First-principles data

* Ti3AlC2 MAX phase: LDA isotropic shear modulus 139 GPa, isotropic Young's modulus 330 GPa, isotropic Poisson's ratio 0.189, elastic constant C11 390 GPa, elastic constant C12 86.6 GPa, elastic constant C13 80.5 GPa [measured: shear modulus 124 GPa (295 K, pulse-echo ultrasound), Young's modulus 301 GPa (polycrystal, coarse-grained), Poisson's ratio 0.2 (295 K, pulse-echo ultrasound)]